DFT results

PBEsol+D3 gives CrB-type CaSi (uniaxial strain ∥ [100]: -2%) a volume of 22 Å³/atom. In the lab, unstrained CaSi (Cmcm) shows a volume of 24.22 Å³/atom (diffraction).

PET-OMAD-S+D3(BJ) (machine-learned potential) predicts that Sr3BAsO3 in P63/mmc has a volume of 18 Å³/atom.

vdW-DF3-opt1 gives delafossite YCuO2 in R-3m (under biaxial strain of -2% in the (11-20) plane) a volume of 15 Å³/atom.

GGA-PBEsol predicts that NaSr2InI2Br4 in P1 has a volume of 38 Å³/atom.

vdW-DF2 gives scheelite-type ScVO4 in I41/a (-0.75% biaxial strain in the (001) plane) a volume of 11 Å³/atom. Measurements on unstrained ScVO4 (I41/amd) find a volume of 11.72 Å³/atom (diffraction).

PET-MAD-S 1.6+D3(BJ) (machine-learned potential) gives LiCa2NS in P4/mmm a volume of 17 Å³/atom.

optB86b-vdW gives La2Rh3Au in R-3m a volume of 19 Å³/atom.

DFT-LDA predicts that VAu in P2/m has a volume of 15 Å³/atom.

r²SCAN+SOC predicts that ScHf2N in Cmmm has a volume of 18 Å³/atom.

r²SCAN predicts that Ag3CuNi2Sn2 in Amm2 has a volume of 16 Å³/atom.

PET-MAD-S 1.6 (machine-learned potential) gives InGa2AlP4 in P3m1 a volume of 22 Å³/atom.

GGA-PBEsol predicts that NaCd2GaSe2S2 in Fmm2 has a volume of 25 Å³/atom.

r²SCAN+SOC gives BaAuSn in P6_3/mmc a volume of 32 Å³/atom.

optPBE-vdW predicts that NiPtF6 in R-3 has a volume of 12 Å³/atom. Measurements on NiPtF6 (R-3) find a volume of 12.00 Å³/atom (diffraction).

GGA-PBEsol predicts that CaTiF6 in Fm-3m (uniaxial strain ∥ [110]: -1%) has a volume of 17 Å³/atom. In the lab, unstrained CaTiF6 (R-3m) shows a volume of 16.99 Å³/atom (diffraction).

r²SCAN predicts that La2AuZnSi2 in P-6m2 has a volume of 23 Å³/atom.